Computed values

Ag5PdAl9 (space group R3) by HSE06 → calculated band-gap energy 0.00 eV
TaSn2PtS8 (space group P3m1), in the unit cell of TaSn2PtSe8 by HSE06 → DOS near EF (about ±0.4 eV) 0.157 states/eV per atom
BaPdP (space group P63/mmc) by PBEsol → mass density 6.438 g/cc, average nearest-neighbor distance 2.725 Å, lattice constant a 4.164 Å, unit-cell edge length c 9.437 Å, Ba-site bond length averaged over the 12 nearest neighbours 3.368 Å
HfCo4Ge6 (space group I-42m) by PET-OMat-S (machine-learned potential) → heat of formation -0.28 eV per atom
Ir2Cu4Al (space group C2/m) by LDA → DOS near EF (about ±0.2 eV) 0.367 states/eV per atom
Mg4La4CdHg3In4 (space group P-43m) by optB86b-vdW (remark: doubtful: it includes the strain energy of another functional's geometry) → heat of formation -0.44 eV per atom
VFeNi2 (space group P4/mmm) by PBEsol (remark: doubtful) → average volume per atom 10.9 Å3/atom
C4H5NO4Se (space group P-1), on the lattice of C4H5NO4S by HSE06+D3(BJ) → calculated minimum direct energy gap 4.668 eV
Pb3Zn3Se5Te (space group P3m1) by r²SCAN → average electron effective mass 0.59 m₀
Nb2VPt (space group P42/mmc), spins alternating (100) planes by PBEsol → DOS near EF (about ±0.4 eV) 1.169 states/eV per atom, spin polarization near EF 2.25 %, maximum spin magnetic moment on a single atom 0.128 μ_B, total energy referenced to the ferromagnetically initialised calculation -4.44 meV per V atom
ZnPtAg3 (space group Cm) by PBEsol → heat of formation -0.07 eV per atom
tetragonal copper cadmium germanium selenide by r²SCAN0 → calculated band-gap energy 1.67 eV; vs observed: band gap 1.2 eV (α, stannite type)
In5AlP5Sb (space group P3m1), -1% uniaxial deformation along [1-100] by vdW-DF2 → E_strained − E_unstrained 0.634 meV per atom, uniaxial stress σ (positive in tension) -0.679 GPa
CaCu4P2 (space group P42/mnm) by HSE06 → DOS near EF (about ±0.4 eV) 0.107 states/eV per atom
Nb2MoIr3Co6 (space group Pmmm), -1.2% biaxial strain in the (001) plane by PBEsol → maximum first-shell bond length around niobium 2.694 Å, out-of-plane strain ε⊥ for the (001) orientation 1.129 %
SnPb5SeTe5 (space group Cm) by MS-B86bl (remark: doubtful) → average electron effective mass 0.14 m₀
MgZn5Se2Te4 (space group P3m1), +0.75% uniaxial strain along [1-100] by HSE06 → calculated minimum direct energy gap 1.642 eV, E_strained − E_unstrained 0.249 meV per atom, uniaxial stress σ (positive in tension) 0.448 GPa
HfZr2SiO8 (space group Pmmn) by AM05 → hole effective mass (harmonic mean over directions) 2.261 m₀
Pb3Nb2TiO9 (space group P-3m1) by MACE-MPA-0 (machine-learned potential) → lowest ω_opt(Γ) (< 0 if imaginary) -53.99 cm⁻¹
β-gallium(II) selenide (space group P63/mmc) by r²SCAN-L → calculated minimum direct energy gap 1.367 eV; vs observed: smallest direct gap 1.97 eV (powder, diffuse reflectance)
MgZn4Se2Te3 (space group R3m) by PBEsol → average electron effective mass 0.10 m₀
Zr2Al3 (space group Cmcm) by vdW-DF3-opt1 → DOS near EF (about ±0.2 eV) 0.388 states/eV per atom
RuAgCo (space group Pmm2) by LDA (remark: doubtful: it includes the strain energy of another functional's geometry) → heat of formation 0.48 eV per atom
Rh6PdCu (space group C2/m), +0.75% biaxial strain parallel to (001) by HISS → DOS near EF (about ±0.4 eV) 0.783 states/eV per atom
Pb2HfO4 (space group I4/mmm), at 15 GPa by HSE06 → calculated minimum direct energy gap 2.695 eV
SrSb4 (space group P21/c) by HSE03 → calculated band-gap energy 0.65 eV
FeRh3 (space group P63/mmc), in the unit cell of NbRh3 by HSE06 → calculated band-gap energy 0.00 eV
D022 VPd3 by r²SCAN (remark: not the ground state) → net magnetization 0.31 μB per atom
ordered BCl0.5Br2.5 (space group Pm), under 1 GPa pressure by DSH → calculated band-gap energy 6.63 eV
ordered Sn0.5Ge1.5Pb3 (space group I-4m2), -3% biaxial strain parallel to (001) by r²SCAN → DOS near EF (about ±0.2 eV) 0.162 states/eV per atom, E_strained − E_unstrained 10.51 meV per atom, direction-averaged in-plane stress σip (positive for tension) -1.499 GPa
Mn4SSe2Te (space group Pmm2), at 2 GPa by PBEsol → lattice constant a 4.011 Å, lattice parameter b 8.152 Å, unit-cell edge length c 5.704 Å, mass density 4.784 g/cc, average nearest-neighbor distance 2.421 Å, Mn-site bond length averaged over the 4 nearest neighbours 2.481 Å
Mo3SSe5 (space group Cm) by PET-OMat-S (machine-learned potential) (remark: doubtful: it includes the strain energy of another functional's geometry) → heat of formation -0.70 eV per atom